Simulation summary

We ran PBEsol on LaScSi (I4/mmm) and found that its average volume per atom is 24 Å3/atom.

We ran PBE on a 2D sheet of WSe2 (biaxially strained in plane by +1%) and found that its average nearest-neighbor distance ⟨dNN⟩ is 2.555 Å, its thickness excluding van der Waals radii is 3.336 Å, its minimum first-shell distance around Se is 2.555 Å and its longest Se bond length in the first coordination shell is 2.555 Å.

When ordered Ga0.5Al0.5N (R3m, #160) (R3m atomic arrangement with 38% mixed pairs) is calculated with PBEsol, the average volume per atom is 11 Å3/atom.

When ZnHgTe2 (P4/mmm) is calculated with PW91, the density of states N(E) averaged over approximately EF ± 0.2 eV is 0.435 states/eV per atom and the mean Fermi velocity ⟨vF⟩ is 7.772 10⁵ m/s.

When MgZn6O7 (Imm2, #44) is calculated with PBE, the hole eff. mass (directional harmonic avg.) is 0.517 m0.

When Sr2TiSnO6 (Fm-3m, #225) is calculated with r2SCAN, the a is 7.982 Å, the volumetric mass density is 5.719 g/cm³ and the average nearest-neighbor distance ⟨dNN⟩ is 2.134 Å.

When wurtzite AlAs (P63mc, #186) (uniaxial strain ε = -3.6% along [11-20]) is calculated with PBEsol, the average volume per atom is 22 Å3/atom. As measured, unstrained AlAs (F-43m) has a volume of 22.67 Å³/atom (diffraction).

We ran vdW-DF-cx on ordered InP0.25As0.75 (Pmm2, #25) ((001) in-plane biaxial strain of -2.4%) and found that its elastic strain energy is 7.713 meV per atom and its average of the two in-plane principal stresses (tension taken as positive) is -1.887 GPa.

We ran PBE on SrCd2Sb2 (P-3m1, #164) and found that its density of states N(E) averaged over approximately EF ± 0.2 eV is 0.029 states/eV per atom.

We ran MACE-MPA-0 (machine-learned potential) on CaCdAsBr (P-6m2, #187) and found that its formation energy from the elements is -1.0 eV/atom.

When TiMoN2 (P-6m2, #187) is calculated with PET-MAD-S 1.6 (machine-learned potential) (remark: without LO-TO splitting), the highest phonon wavenumber at q = 0 (without LO–TO splitting) is 556 1/cm.

When PbZrO2Se (P4/mmm, #123) (under 5 GPa pressure) is calculated with PBEsol, the average electron effective mass is 0.12 m0.

When MgZn5O6 (P-4m2) (-1.5% uniaxial strain along [100]) is calculated with GLLB-SC, the calculated min. direct gap is 2.579 eV.

When Mn3Fe2Ni5 (P4/mmm, #123) is calculated with PBEsol, the calculated bandgap is 0.0 eV.

We ran HSE06@PBE on a 2D sheet of SiP (using the GeP cell parameters) and found that its electron affinity χ is 3.8 eV.

We ran PET-OMAD-S (machine-learned potential) on Sn2SbAuTe5 (P3m1, #156) and found that its formation energy from the elements is -0.2 eV/atom.